CaBaLi2P2 [P-3m1, trigonal] | LDA | electron effective mass: 0.46 m_e
Hf6C3N2O [P-1, triclinic], neutral N-site vacancy, 36-atom cell, from the pure elements | PBEsol | formation energy E_f: 3.36 eV
Mn4AuC2As [P-6m2], (11-20) surface, 7.4 Å film | PBEsol | surface formation energy: 2.04 J/m^2
Mn2Rh3Sb [P-3m1], V substituting for Mn, 1 in 12 | MACE-MPA-0 (machine-learned potential) | substitution energy E_sub: 0.38 eV
Al8InSr5 [R-3m, rhombohedral], neutral antisite In on the Sr sublattice (18-fold site), 28-atom cell | r²SCAN+D3(BJ) | near-Fermi-level density of states (DOS, window half-width ≈ 0.4 eV): 0.410 states/eV per atom
(1 0 0)-oriented Cu4Au2Pt3 surface [C2/m, monoclinic], 12.0 Å film | PBEsol (remark: doubtful) | near-Fermi-level density of states (DOS, window half-width ≈ 0.2 eV): 0.531 states/eV per atom
Ga3NiY3Si2 [P31m, trigonal], neutral Si-site vacancy, 27-atom cell, from the pure elements | r²SCAN+rVV10 | formation energy E_f: 1.31 eV
(0001)-oriented AgPt8 surface [P-31m, trigonal], 13.6 Å film | rMS-RPBEl | work function: 5.60 eV
Sn5Ge2Si5 [P1], Tl substituting for Sn (site 1 of 5), 1 in 10 | r2SCAN | unit-cell edge length a: 4.188 Å | b-axis length: 7.294 Å | length of lattice vector c: 11.16 Å | average bond length at the dopant site (4 nearest neighbors): 2.664 Å | ΔV/V (per-atom volumes): -0.009 %
AlGa2In3Sb6 [P2, monoclinic], substitutional Pb impurity at the Ga site, 1 in 4 | LDA | calculated energy gap between occupied and unoccupied states: 0.000 eV
PtAgCu6 [P4/mmm], neutral Ag vacancy, 32-atom cell, from the pure elements | PBEsol | formation energy E_f: 1.52 eV
Al4CuPdSc2 [Amm2, orthorhombic] | PBEsol | Debye temperature from elastic constants: 491.6 K
ZnTi4 [I4/mmm, tetragonal], neutral antisite Ti on the Zn sublattice, 25-atom cell | AM05 | near-Fermi-level density of states (DOS, window half-width ≈ 0.4 eV): 1.383 states/eV per atom
WZnS4 [C2/c, monoclinic] | r²SCAN+rVV10 | unit-cell edge length a: 7.393 Å | b-axis length: 16.35 Å | length of lattice vector c: 5.620 Å | mass density: 4.822 g/cm^3 | mean NN distance: 2.279 Å | cell angle beta (conventional cell): 130.0 °
K2AcLaS4 [P2/m], neutral Ac vacancy, 32-atom cell | optPBE-vdW | net spin magnetization integrated over the cell: 2.999 μB | maximum atom-resolved spin moment: 0.267 μB
La2Ni3Si2 [C2/m] | r2SCAN | near-Fermi-level density of states (DOS, window half-width ≈ 0.2 eV): 0.682 states/eV per atom
Rb2SrSnTe4 [I-42m] | PBEsol+D3(BJ) | calculated lowest direct band-gap energy E_dir: 1.192 eV
ZnPtRhSc [F-43m, cubic], neutral Pt-site vacancy, 32-atom cell | SCAN+rVV10 (remark: doubtful) | near-Fermi-level density of states (DOS, window half-width ≈ 0.4 eV): 0.369 states/eV per atom
SnPd4Sc2Mg [R-3m, rhombohedral] | PBEsol | lowest optical phonon frequency at Γ (imaginary shown as negative): 66.11 cm^-1
(11-20)-oriented TlVF2 surface [R-3m, rhombohedral], 6.5 Å film | r2SCAN | work function: 3.02 eV
TiTa3NbC4 [Cm] | PET-OMat-S (machine-learned potential) | Hill shear modulus: 147.2 GPa | VRH Young's modulus: 367.8 GPa | ω_max(Γ) of the simulation cell: 723.1 cm^-1 | excess enthalpy over a mechanical mixture of I4/m TiNb4C4 and I4/m TiTa4C4: -1.199 meV/atom | ν_H: 0.249 | speed of sound (longitudinal, polycrystalline): 6.329 km/s
Mo2RuTe4 [P1], neutral Te vacancy (site 3 of 8), 28-atom cell, from the pure elements | r²SCAN+D3(BJ) | formation energy E_f: 2.50 eV
GaIn5P4Sb2 [Cm, monoclinic], neutral In-site vacancy (site 1 of 5), 36-atom cell, from the pure elements | GAM (remark: doubtful: it includes the strain energy of another functional's geometry) | formation energy E_f: 0.92 eV
BiSr4P2 [I-42d, tetragonal], substitutional Pb impurity at the Bi site, 1 in 4 | rev-vdW-DF2 | near-Fermi-level density of states (DOS, window half-width ≈ 0.4 eV): 0.645 states/eV per atom
(1 0 0)-oriented MnCaSb2 surface [P4/nmm, tetragonal], 10.7 Å film | rev-vdW-DF2 (remark: not the ground state) | work function: 4.21 eV
Pt3NbS8 [P-3m1, trigonal] | rVV10 | mass density: 6.469 g/cm^3 | mean NN distance: 2.447 Å | unit-cell edge length a: 7.190 Å | length of lattice vector c: 5.359 Å | mean separation ⟨d⟩ between platinum and its 6 closest neighbors: 2.445 Å | mean separation ⟨d⟩ between niobium and its 6 closest neighbors: 2.509 Å
Sn4PdRhCa2 [Amm2, orthorhombic], neutral antisite Rh on the Sn sublattice (next to 5 Ca, 2 Pd, 1 Rh and 4 Sn), 32-atom cell | HSEsol | near-Fermi-level density of states (DOS, window half-width ≈ 0.4 eV): 0.338 states/eV per atom
phosphorus [P-3m1, trigonal] | rev-vdW-DF2 | volume: 19.2 Å^3/atom; vs expt.: P (Cmce): volume 19.03 Å³/atom (293 K, diffraction)
Al3RuTi2 [P63/mmc, hexagonal] | MACE-MPA-0 (machine-learned potential) | Hill shear modulus: 61.62 GPa | VRH Young's modulus: 161.1 GPa | C11: 208.3 GPa | C12: 104.4 GPa | C13: 104.5 GPa | C33: 211.0 GPa
(1 0 1)-oriented TaHf4N4 surface [I4/m, tetragonal], 11.4 Å film | r2SCAN | work function: 3.42 eV
Ga3In5P4As4 [R3m, rhombohedral], neutral P-site vacancy (site 1 of 4), 48-atom cell | HSE06 (remark: doubtful) | net spin magnetization integrated over the cell: 1 μB
In4Cu [P4/nbm, tetragonal] | PBEsol | volume: 22.5 Å^3/atom